Computed values

| crystal | space group | system | lab value | theory | V/N [Å³/atom] |
|---|---|---|---|---|---|
| AlSb (aluminum antimonide) | - | - | volume 28.86 Å³/atom (diffraction) | DFT-PBEsol | 29.2 |
| ordered Ga₀.₅Al₀.₅N | P3m1 | (11-20) in-plane biaxial strain of +2% | - | PBE+D3 | 11.4 |
| rock-salt SrTe | Fm-3m | - | - | DFT-PBE | 38.2 |
| B2 W₀.₅Mo₀.₅ | Pm-3m | - | - | PW91 | 16.0 |
| TiMoN2 | P-6m2 | - | - | MACE-MPA-0 (machine-learned potential) | 9.8 |
| AlN (aluminum nitride) | - | P = 4.5 GPa | AlN (P63mc) at ambient pressure: volume 10.43 Å³/atom (diffraction) | DFT-r2SCAN | 10.2 |
| anti-CdCl2-type caesium oxide | R-3m | P = 4.5 GPa | Cs2O (R-3m) at ambient pressure: volume 33.10 Å³/atom (diffraction) | DFT-PBEsol | 26.8 |
| ordered Li₂Se₀.₅S₀.₅ | R-3m | 2/2 superlattice | - | DFT-r2SCAN | 16.6 |